Calculated properties

crystal; space group; system; theory; remark; result; lab value
Be3InPSb2; P-6m2, No. 187; -; r²SCAN; -; "mass per unit volume 4.977 g cm⁻³; mean distance to the closest neighbouring atom 2.386 Å; lattice constant a 3.796 Å; unit-cell edge length c 11.13 Å; average nearest-neighbor distance at the 3-coordinate Sb site 2.482 Å"; -
GeSiO4; P2_1, No. 4; -; PBE; -; "distance from germanium to the closest atom in its first coordination shell 1.754 Å; largest Ge–ligand distance in the first coordination shell 1.768 Å"; -
Li2CSe3; P6_3/mcm, No. 193; -; MACE-MPA-0 (machine-learned potential); doubtful: it relaxed to a cell whose proportions differ from the given one's by over 8%; "VRH shear modulus G 15.04 GPa; Young's modulus E in the Hill approximation 38.90 GPa; single-crystal elastic constant C11 60.34 GPa; single-crystal elastic constant C12 33.07 GPa; single-crystal elastic constant C13 13.51 GPa; single-crystal elastic constant C33 48.40 GPa"; -
α-aluminium trifluoride; R-3c, No. 167; -; optB88-vdW; -; K0 44 GPa; bulk modulus 53.06 GPa (powder, 295 K, diamond-anvil X-ray diffraction)
HfZrSe3Te; P3m1; -0.5% biaxial strain in the (0001) plane; rev-vdW-DF2; -; density of states N(E) averaged over approximately EF ± 0.2 eV 0.205 states/eV per atom; -
CdZnS2; R3m; -1.5% biaxial strain in the (10-10) plane; Stillinger-Weber (force field); -; "strain energy Es 4.847 meV atom⁻¹; average of the two in-plane principal stresses (tension taken as positive) -2.384 GPa"; -
Mo2VReS8; P-6m2; +2% biaxial strain in the (0001) plane; PBE+D3(BJ); doubtful; spin polarization P close to the Fermi level 4.47 %; -
W2SeTe3; P-6m2; -; LDA; -; volume 22.9 Å3/atom; -